Computed values

r²SCAN predicts that AgCuPO4 [P21/c] has a mean atomic volume of 11.7 Å³/atom. Experiment gives it a volume of 11.65 Å³/atom (293 K, diffraction).
r²SCAN predicts that hexagonal Ca₃BN₃ [No. 176] has a phonon cutoff frequency of 948 1/cm, a maximum ω_LO(Γ) of 948 1/cm, a phonon band centre of 406 1/cm, a Debye temperature θ_D from the average phonon frequency of 778 K, a max. phononic bandgap width of 122 1/cm and a zero-point energy correction of 75.4 meV per atom.
r²SCAN predicts that orthorhombic TmNiGa [No. 62] has an rms Fermi velocity of 0.41 ×10⁶ m/s, an Allen–Dynes logarithmically averaged phonon energy of 10 meV, an Allen–Dynes root-mean-square phonon frequency ω_2 of 14 meV, a λ⟨ω²⟩ of 89 meV², a λ-weighted median phonon energy of 10 meV and a high-energy cut-off of the phonon spectrum of 28 meV.
r²SCAN gives tetragonal Li₂CaGeO₄ [No. 121] a maximum thickness-shear electromechanical coupling coefficient k² of 22.2 %, a maximum clamped-film piezoelectric constant e_31,f of 1.76 C/m² and a max. energy harvesting FoM of 29.3 GPa.
r²SCAN predicts that tetragonal Ba₂Sc₂O₅ [No. 123] has a static ε_r of 26.3.
HSE06 + SOC gives holes in rhombohedral Lu₂(CN₂)₃ [No. 167] a maximum power factor divided by relaxation time at 300 K of 29 ×10¹⁰ W/(m K² s), a maximum power factor divided by relaxation time at 600 K of 40 ×10¹⁰ W/(m K² s) and a maximum power factor divided by relaxation time at 900 K of 41 ×10¹⁰ W/(m K² s).
r²SCAN + SOC predicts that negative charge carriers (e⁻) in tetragonal CsBa₂Nb₃O₁₀ [No. 123] has a S at carrier concentration 1e+18 cm⁻³ and T = 300 K of -432 uV/K, a S at carrier concentration 1e+19 cm⁻³ and T = 300 K of -234 uV/K and a S at carrier concentration 1e+20 cm⁻³ and T = 300 K of -57 uV/K.
r²SCAN + SOC gives negative charge carriers (e⁻) in orthorhombic RuAsP [No. 31] (remark: The undoped crystal's own electrons and holes change the coefficient by 10 μV/K or more up to 10¹⁸ per cm³ at 600 K and up to 10¹⁹ at 900 K, and the second set's often at heavier doping and lower temperature too. Those values, of which some even have their sign reversed, hang on the gap, and on giving electrons and holes the same relaxation time. r2SCAN usually makes a gap too narrow. HSE06 gives these bands a gap of 0.98 eV) a S at carrier concentration 1e+18 cm⁻³ and T = 900 K of 2 uV/K, a S at carrier concentration 1e+19 cm⁻³ and T = 900 K of -247 uV/K, a S at carrier concentration 1e+20 cm⁻³ and T = 900 K of -293 uV/K and a S at carrier concentration 1e+21 cm⁻³ and T = 900 K of -137 uV/K.
r²SCAN+rVV10 predicts that triclinic Mg(AsF₆)₂ [No. 2] has a minimum As–F interatomic distance of 1.68 angstrom and a minimum Mg–F interatomic distance of 1.99 angstrom.
HSE06 + SOC gives negative charge carriers (e⁻) in cubic ZnS₂ [No. 205] a maximum power factor divided by relaxation time at 300 K of 24 ×10¹⁰ W/(m K² s), a maximum power factor divided by relaxation time at 600 K of 62 ×10¹⁰ W/(m K² s) and a maximum power factor divided by relaxation time at 900 K of 92 ×10¹⁰ W/(m K² s).
r²SCAN predicts that monazite-type BiPO₄ [No. 14] has a phonon cutoff frequency of 1154 1/cm, a maximum ω_LO(Γ) of 1154 1/cm, a phonon band centre of 442 1/cm, a Debye temperature θ_D from the average phonon frequency of 848 K, a max. phononic bandgap width of 277 1/cm and a zero-point energy correction of 82.2 meV per atom.
r²SCAN+U predicts that NiIn2GeO6 [R3] has an average on-site IFC (Ni) of 184 N/m, an average on-site IFC (In) of 275 N/m, an average on-site IFC (Ge) of 387 N/m and an average on-site IFC (O) of 219 N/m.